When Cs4VSe4 (P42/nmc, #137) (temperature: 300) is calculated with DFT (r2SCAN) (remark: without scattering by spins), the maximum directional lattice thermal conductivity at 300 K from the Boltzmann transport equation with r2SCAN is 0.37 W/m·K, the κL (avg., isotopically pure, 300 K, r2SCAN-BTE) is 0.37 W/m·K, the κ_lat along the a axis at 300 K from the phonon Boltzmann equation in r2SCAN is 0.37 W/m·K, the lattice contribution to the thermal conductivity along b at 300 K (Boltzmann transport, r2SCAN meta-GGA) is 0.37 W/m·K and the κph ∥ c (300 K, BTE, r2SCAN) is 0.36 W/m·K. When LiZnGaAs2 (Fdd2) is calculated with DFT (r2SCAN), the volume per atom is 19.4 Å³ per atom. We ran strained cells' levels (r2SCAN, without spin-orbit coupling) on HgS (Pnma) (temperature: 900, bands: hse06, carriers: electrons, doping: 19) and found that its CBM deformation potential E_def is 2.9 eV. We ran DFT (r2SCAN) on NiCuGa4 (P4/mmm) and found that its volumetric mass density is 7.25 g/cm³, its energy relative to competing phases is 13 meV/atom, its cohesive energy Ec is 3.53 eV per atom and its density of states at the Fermi energy is 0.31 per eV per atom. We ran r2SCAN with the coupling to phonons on ErGa6 (P4/nbm, #125) and found that its r2SCAN Sommerfeld coefficient is 4.00 mJ/(mol K²). When NaSn2S4 (Fd-3m, #227) is calculated with G0W0@r2SCAN, the G0W0 band narrowing at the Fermi level (r2SCAN starting point) is -9 %, the r2SCAN+G0W0 occupied QP bandwidth is 1.18 eV and the quasiparticle renormalization factor Z at EF from G₀W₀ on top of r²SCAN is 0.63. When Mg4Te3S (P3m1) is calculated with r2SCAN+rVV10, for one domain at 0 K, the unsigned longitudinal piezoelectric modulus d in the c direction is 10.8 pC/N. When Ge24Se5 (Imm2, #44) is calculated with DFT (r2SCAN), the bulk modulus B is 42 GPa. When Ge3N4 (I-43d) is calculated with DFT (r2SCAN), the shear modulus G is 112 GPa and the E is 284 GPa. Experimentally, Ge3N4 (Fd-3m) has a shear modulus of 188 GPa (laser ultrasonics). We ran Boltzmann equation in PET-MAD, on a structure that the potential relaxed and DFT didn't on hafnium(IV) nitride (Pnma, #62) (temperature: 300) and found that its proportion of lattice thermal conductivity due to interband phonon tunnelling at 300 K (Boltzmann transport, machine-learned interatomic potential) is 10.37 %, its relative contribution of four-phonon processes to the scattering of heat-carrying modes at 300 K, from the Boltzmann transport equation with a machine-learned potential is 7.7 %, its phonon mean free path at 50% cumulative lattice thermal conductivity at 300 K (BTE, machine-learning potential) is 13.8 nm, its lattice thermal conductivity κa at 300 K (Boltzmann transport, ML potential) is 3.58 W/m·K, its κL along b at 300 K (BTE, MLIP) is 8.57 W/m·K and its lattice thermal conductivity along the c axis at 300 K (BTE, MLIP) is 3.41 W/m·K. When a (103)-oriented surface of CsBaSb (P4/nmm, #129) is calculated with DFT (r2SCAN), the surface energy is 0.25 J m-2. When Fe6As4O15 (P-1) is calculated with hybrid DFT (HSE06), the calculated bandgap energy is 2.62 eV.